First-principles data

InSiTe3 in P-31m, Pt substituting for Si, 1 in 6; rVV10; calculated electronic gap between occupied and empty levels: 0.000 eV
Y4GeBiSe2 in P2/m, neutral C interstitial, 32-atom cell; r²SCAN; largest displacement of a host atom: 0.328 Å
Ba2MgAu4Ge3 in C222, In substituting for Ge (5-fold site), 1 in 9; HSE06 (remark: doubtful: it includes the strain energy of another functional's geometry); substitution energy E_sub: -0.16 eV
BaAgSn in P4/nmm; PBEsol; formation enthalpy: -0.48 eV/atom
Al2VO5 in Cmcm; r²SCAN; formation enthalpy: -3.01 eV/atom
alpha-arsenic triselenide; r²SCAN+D3(BJ); length of lattice vector a: 4.340 Å; lattice parameter b: 9.997 Å; c: 12.79 Å; vs experiment: a = 4.3, b = 9.94, c = 12.906 Å (X-ray diffraction, on the paper's own axes)
Y3PtAl3Ge2 in P-62m; MACE-MPA-0 (machine-learned potential); bulk modulus B0: 84 GPa
IrPt in P4/nmm, (100) surface, 5.5 Å film; vdW-DF (remark: doubtful: it includes the strain energy of another functional's geometry); γ_surf: 2.09 J m-2
Mg6IrPd2 in P-3m1, (0001) surface, 8.5 Å film; r²SCAN; γ_surf: 1.04 J m-2
Zr4C2SbAs in P-6m2; r²SCAN; N(E) within ~0.4 eV of EF: 0.442 states/eV per atom
In3Se4 in R-3m, Fe_In center (3-fold site), substitution level 1/12; BEEF-vdW; N(E) within ~0.4 eV of EF: 0.250 states/eV per atom; spin polarization near the Fermi level: -37.40 %; cell spin magnetic moment: 3.978 Bohr magnetons; largest on-site spin moment: 3.322 Bohr magnetons
Zr2Ru3PdSi3 in Amm2, Va_Zr× center, periodic cell with 36 atoms; r²SCAN; N(E) within ~0.4 eV of EF: 0.535 states/eV per atom